With r2SCAN, we obtain for InAlN2 (P3m1) a volume of 12.9 Å³ per atom.
Calculations on tetragonal Ga2AlNAs2 (I-4m2, No. 119) (-1% biaxial strain in the (001) plane) with PET-OMAD-S+D3(BJ) (machine-learned potential) yield a volume of 17.8 Å³ per atom.
Calculations on AlBN2 (R3m) (-0.8% biaxial strain in the (0001) plane) with optB88-vdW yield a volume of 8.2 Å³ per atom.
With PBE+D3(BJ), we obtain for body-centered cubic potassium a volume of 69.0 Å³ per atom. Measurements on K (Im-3m) find a volume of 72.23 Å³/atom (78 K, diffraction).
Calculations on tetragonal tin monophosphide with PBE yield a volume of 22.8 Å³ per atom.
Calculations on cubic CsO4Cl (F-43m) with MACE-MPA-0 (machine-learned potential) yield a volume of 22.1 Å³ per atom. As measured, it has a volume of 21.01 Å³/atom (diffraction).
With PBEsol, we obtain for trigonal AlBNP (P3m1, No. 156) (+2.4% biaxial strain in the (0001) plane) a volume of 11.9 Å³ per atom.
Calculations on half-Heusler titanium cobalt antimonide (at 8 GPa) with LDA yield a volume of 15.3 Å³ per atom.